First-principles data

DFT-PBEsol gives orthorhombic Rb2Na2TiTe4 in C222 a volume per atom of 39.7 Å³ per atom.

optPBE-vdW predicts that Sr2HfS4 in I4/mmm has a volume per atom of 26.2 Å³ per atom.

PBEsol+D3(BJ)+U gives chalcopyrite CuAlS2 in I-42d (+2% uniaxial strain along [001]) a volume per atom of 17.7 Å³ per atom. In the lab, unstrained CuAlS2 (I-42d) shows a volume of 18.57 Å³/atom (diffraction).

DFT-HSE06 predicts that rhombohedral AuAlSe2 in R-3m has a volume per atom of 22.9 Å³ per atom.

DFT (LDA) predicts that orthorhombic Ag2SbS3 in Imm2 has a volume per atom of 22.4 Å³ per atom.

DFT-r2SCAN gives orthorhombic Si2CN4 in Aea2 (-2.4% uniaxial deformation along [100]) a volume per atom of 12.9 Å³ per atom.

rev-vdW-DF2 gives HfSnS4 in P3m1 a volume per atom of 22.6 Å³ per atom.

DFT-r2SCAN predicts that B3 zinc(II) oxide has a volume per atom of 11.9 Å³ per atom. Experiment gives ZnO (P63mc) a volume of 11.80 Å³/atom (diffraction).

DFT-r2SCAN gives rhombohedral InGaNAs in R3m a volume per atom of 19.1 Å³ per atom.

DFT-r2SCAN predicts that orthorhombic TiTaCo2Si2 in Amm2 ((010) plane strained biaxially by -3.6%) has a volume per atom of 12.8 Å³ per atom.

PET-OMat-S (machine-learned potential) gives orthorhombic MgNi2As2 in Fmmm a volume per atom of 15.8 Å³ per atom.

rev-vdW-DF2 gives tetragonal niobium arsenide in I41md a volume per atom of 17.9 Å³ per atom. Experiment gives it a volume of 17.39 Å³/atom (diffraction).

rSCAN gives AgSnBi in F-43m a volume per atom of 27.6 Å³ per atom.

DFT-r2SCAN gives monoclinic HfTi5Mo2Ga4 in C2/m ((001) plane strained biaxially by +0.8%) a volume per atom of 16.2 Å³ per atom.

DFT-r2SCAN gives rhombohedral Y2GaTe in R-3m a volume per atom of 27.6 Å³ per atom.

DFT-PBEsol gives trigonal BaHfAs2O8 in P-3 a volume per atom of 15.5 Å³ per atom.

r²SCAN+rVV10 predicts that rhombohedral Ga7P2As4Sb in R3m has a volume per atom of 22.6 Å³ per atom.

DFT-r2SCAN predicts that MgCd2Te3 in Cmc21 (-0.75% uniaxial strain along [001]) has a volume per atom of 34.7 Å³ per atom.

DFT-HSE06 predicts that orthorhombic Zn2HgS3 in I212121 has a volume per atom of 19.6 Å³ per atom.

DFT-PBEsol predicts that Cd4SnTe5 in I4/mmm has a volume per atom of 27.7 Å³ per atom.

DFT-r2SCAN gives tetragonal CdHgSnSiBi4 in I-4 a volume per atom of 36.1 Å³ per atom.

r²SCAN-L gives hexagonal vanadium digermanide in P6222 a volume per atom of 14.7 Å³ per atom.

DFT-r2SCAN predicts that monoclinic Cs3KRb2Au3Cl3 in Cm has a volume per atom of 41.2 Å³ per atom.

DFT-r2SCAN predicts that tetragonal Ti4GaSi in I422 has a volume per atom of 15.9 Å³ per atom.